{"formula": "MoRu", "sg": "P-6m2", "xc": "PBEsol", "formation energy [eV per atom]": 0.07}
{"formula": "MnFe2Ni3", "sg": "P2/m", "case": "-2.25% biaxial strain in the (001) plane, other dimensions held", "xc": "PBEsol", "remark": "doubtful", "elastic strain energy [meV atom⁻¹]": 16.74}
{"formula": "rutile MgF₂", "xc": "RPBE", "theoretical direct gap Eg,dir [eV]": 7.414, "expt.": "band gap = 12.2 eV"}
{"formula": "BaH₂", "sg": "#62", "case": "+2.4% uniaxial strain along [100], other dimensions held", "xc": "PBEsol", "static εr": 10.8}
{"formula": "rock-salt MnTe", "sg": "Fm-3m", "xc": "r2SCAN", "remark": "not the ground state", "DOS near EF (about ±0.2 eV) [states/eV per atom]": 0.182, "⟨vF⟩ [10⁵ m/s]": 4.664, "spin polarization ratio near the Fermi energy [%]": 59.14, "largest on-site spin moment [Bohr magnetons]": 4.497, "expt.": "MnTe (NiAs type, P63/mmc): ordered moment = 5 μB (for Mn)"}
{"formula": "graphite (C)", "sg": "#194", "xc": "GFN1-xTB (tight binding)", "cell volume per atom [Å^3/atom]": 8.5, "expt.": "volume = 8.82 Å³/atom (diffraction)"}
{"formula": "W₃S₄Se₂", "case": "nanosheet", "xc": "HSE06", "theoretical energy gap [eV]": 2.42}
{"formula": "TiIr₃O₈", "sg": "#12", "case": "+3.6% uniaxial strain along [010], other dimensions held", "xc": "PBEsol", "⟨dNN⟩ [Å]": 1.977, "minimum first-shell coordination distance d_min of O [Å]": 1.971, "first-shell O bond distance (max.) [Å]": 2.040}
{"formula": "SnGeSi2O8", "sg": "P321", "case": "P321 order with 100% unlike pairs", "xc": "MACE-MPA-0 (machine-learned potential)", "cell volume per atom [Å^3/atom]": 18.8}
{"formula": "BiSbSeTe₂", "case": "nanosheet", "xc": "HSE06@PBE", "theoretical direct gap Eg,dir [eV]": 1.238}
{"formula": "LiCo2O3", "sg": "C2/c", "xc": "PBE", "magnetization M [Bohr magnetons per atom]": 0.50}
{"formula": "Ga6P5As", "sg": "P3m1", "case": "+4.5% shear strain between [0001] and [1-100]", "xc": "PBE0@PBE", "theoretical energy gap [eV]": 2.42}
{"formula": "InBN₂", "sg": "#59", "xc": "rev-vdW-DF2", "theoretical density [g/cm3]": 5.621, "⟨dNN⟩ [Å]": 1.621, "a [Å]": 2.860, "b-axis length [Å]": 5.655, "c-axis lattice parameter [Å]": 5.612, "average first-shell bond length around the In site [Å]": 2.053}
{"formula": "antifluorite Rh₂P", "xc": "PBE", "a [Å]": 5.543, "theoretical density [g/cm3]": 9.235, "⟨dNN⟩ [Å]": 2.400, "expt.": "a = 5.516 Å, density = 9.13 g/cm³ (cubic)"}
{"formula": "NbWS₄", "sg": "#187", "xc": "MACE-MPA-0 (machine-learned potential)", "remark": "doubtful: it includes the strain energy of another functional's geometry", "formation energy [eV per atom]": -0.89}
{"formula": "Ga₂AlAs₃", "sg": "#44", "xc": "rSCAN", "hole effective mass (harmonic mean over directions) [m0]": 0.168}
{"formula": "Te₂Ta₂O₉", "sg": "#43", "xc": "PBEsol", "effective mass of electrons [m0]": 0.91}
{"formula": "AgYS2", "sg": "R-3m", "xc": "RPBE", "effective mass of electrons [m0]": 1.08}
{"formula": "TiMo₃", "sg": "#223", "xc": "PBEsol", "DOS near EF (about ±0.2 eV) [states/eV per atom]": 0.934}
{"formula": "Ga₅AlSb₆", "sg": "#156", "case": "-1.5% biaxial strain in the (11-20) plane", "xc": "r2SCAN", "ε⊥ (normal to the (112̄0) plane) [%]": 0.872}
{"formula": "In₃AlGa₂Sb₆", "sg": "#157", "xc": "SCAN", "cell volume per atom [Å^3/atom]": 31.8}
{"formula": "CuAlF₄", "sg": "#65", "xc": "PBE+D3(BJ)", "cell volume per atom [Å^3/atom]": 12.2}
{"formula": "ThAl", "sg": "#63", "case": "+1.2% uniaxial strain along [100]", "xc": "AM05", "DOS near EF (about ±0.2 eV) [states/eV per atom]": 0.998, "⟨vF⟩ [10⁵ m/s]": 3.555, "elastic strain energy [meV atom⁻¹]": 0.528, "longitudinal stress in uniaxial tension (+) or compression (−) [GPa]": 0.683}
{"formula": "LiIn5Se8", "sg": "F-43m", "xc": "r2SCAN", "formation energy [eV per atom]": -0.78}